DFT results

crystal & symmetry & system & functional & remark & result & measured \\
\hline
ScGaTe3 & Cmc21 & - & rVV10 & - & lowest ω_opt(Γ) (< 0 if imaginary) 33.45 cm-1 & - \\
Sn₂SiSe₆ & No. 148 & on the lattice of Sn2GeSe6 & r2SCAN+D3(BJ) & - & calculated minimum direct band gap 0.938 eV & - \\
VRh3 & Pm-3m & +2.4% uniaxial strain along [001] & HISS & without LO-TO splitting & highest-frequency Γ mode without LO–TO splitting 260 cm-1 & - \\
NaHgBiF₆ & No. 143 & - & r²SCAN & - & V/N 13.0 A^3/atom & - \\
Cd2Be4S5Se & R3m & - & GGA-PBEsol & - & elastic constant C13 45.89 GPa; elastic constant C33 181.4 GPa; elastic constant C44 30.67 GPa; VRH Poisson's ratio 0.291; polycrystalline P-wave velocity 5.657 km s⁻¹; transverse sound velocity vt of the polycrystalline aggregate 3.070 km s⁻¹ & - \\
beta-PbO & - & +1% biaxial strain in the (100) plane, other dimensions held & HSE12 & - & calculated minimum direct band gap 3.598 eV & unstrained PbO (P4/nmm): smallest direct gap 2.84 eV (300 K, optical absorption) \\
ZnO & P63mc & +0.5% biaxial strain in the (11-20) plane & r2SCAN0 & - & V/N 11.7 A^3/atom & - \\
KAgCl₂ & No. 166 & - & GGA-PBEsol & - & lowest ω_opt(Γ) (< 0 if imaginary) 67.75 cm-1 & - \\
Ti₂Sn₂O₇ & No. 12 & - & MACE-MPA-0 (machine-learned potential) & without LO-TO splitting & highest-frequency Γ mode without LO–TO splitting 649 cm-1 & - \\
wurtzite ZnTe & No. 186 & +2% biaxial strain in the (11-20) plane & HSE06 & - & lowest ω_opt(Γ) (< 0 if imaginary) 44.64 cm-1 & - \\
ordered YSe₀.₇₅S₀.₂₅ & No. 221 & - & revTPSS & doubtful: the k-mesh, or the interpolation on it, may be too coarse & DOS near EF (about ±0.2 eV) 0.451 states/eV per atom & - \\
GaAl3As3Sb & P3m1 & -1.2% biaxial strain in the (0001) plane & HSE06 & - & calculated minimum direct band gap 0.954 eV; ΔE vs. the undeformed cell 3.508 meV/atom; average of the two in-plane principal stresses (tension taken as positive) -1.950 GPa & - \\